ScSn2 (I41/amd): calculated and measured properties

### Lattice constant a
| source | value | notes |
|---|---|---|
| experiment | 4.233 Å | 293 K |
| PBE | 4.279 Å | calculated |

### Lattice constant c
| source | value | notes |
|---|---|---|
| experiment | 31.039 Å | 293 K |
| PBE | 31.2 Å | calculated |